First-principles data

r2SCAN+rVV10 with HSE06 band edges predicts that a H interstitial defect in CdIn4As4S (R3m, rhombohedral) (in the growth regime where the defect forms most readily) has a formation energy with Fermi level at valence band top (charge +1) of 1.02 eV, a formation energy with Fermi level at valence band top (charge 0) of 1.48 eV and a formation energy with Fermi level at valence band top (charge -1) of 2.46 eV.

HSE predicts that Sc3SBr7 (P3m1, trigonal) has a theoretical layer band gap of 3.78 eV.

r2SCAN with HSE06 band edges predicts that a Cu-on-Bi antisite defect in Bi2CuSbO6 (P21/c, monoclinic) (in the growth regime where the defect forms most readily) (remark: further charges may be stable) has a formation energy with Fermi level in mid gap of 0.27 eV.

DD-RSH-CAM gives a N-on-Ga antisite defect in ordered Ga0.125Al0.875N (Cm, monoclinic) a transition level above valence band (+2/+1) of 1.75 eV, a transition level below conduction band (+2/+1) of 4.30 eV, a transition level above valence band (+1/0) of 2.92 eV, a transition level below conduction band (+1/0) of 3.13 eV, a transition level above valence band (0/-1) of 3.30 eV and a transition level below conduction band (0/-1) of 2.75 eV.

r2SCAN+rVV10 with HSE06 band edges gives substitutional F on the S site in AlPS4 (P-42c, tetragonal) a transition level above valence band (+1/0) of 0.77 eV, a transition level below conduction band (+1/0) of 2.96 eV, a transition level above valence band (0/-1) of 1.95 eV and a transition level below conduction band (0/-1) of 1.78 eV.

HSE gives the (0001) facet of GaS (R3m, rhombohedral) (S termination above Ga, from the bulk band edges) an ionization potential of 6.09 eV. Experimentally, GaS (P63/mmc) has an ionisation energy of 6.5 eV (ultraviolet photoemission in ultrahigh vacuum).

r²SCAN gives the (112) facet of CaNiIn5 (P4/mmm, tetragonal) (2 In termination above CaNiIn) an outer atoms move out from slab middle (In) of 0.15 Å.

HSE predicts that a defect pair of a N interstitial defect and a N interstitial defect in monoclinic HfO2 (P21/c, monoclinic) (remark: N_i–N_i(-6) can rearrange into a lower defect; N_i–N_i(-6) is lower with its parts further apart; the host may rearrange around N_i–N_i(-6); N_i–N_i(-6) may not be converged; shallow levels aren't counted) has a lowest stable charge of -6 e.

r2SCAN+rVV10 gives the (100) facet of Ca2ScGaTe5 (Cmc21, orthorhombic) (Ca2ScGaTe5 termination above Ca2ScGaTe5) a tensile surface stress averaged over directions of 0.1 N/m.

r2SCAN+rVV10 with HSE06 band edges predicts that a Se vacancy defect in InAsSe3 (C2/m, monoclinic) (lattice site 4i, frac. coords [0.43, 0, 0.81]) has a unpaired electrons (charge +2) of 0.00, a unpaired electrons (charge +1) of 1 and a unpaired electrons (charge 0) of 0.00.

r2SCAN+U on a learned potential's paths gives Nd migration by the vacancy mechanism in Nd2CoPtO6 (P21/c) (charge: 3, path: the easiest) a migration barrier of 2.83 eV.

r2SCAN+rVV10 predicts that CuGaF6 (C2/m, monoclinic) has an energy above hull of 76 meV/atom, a cohesive energy of 3.81 eV/atom and a density of 4.56 g/cm³.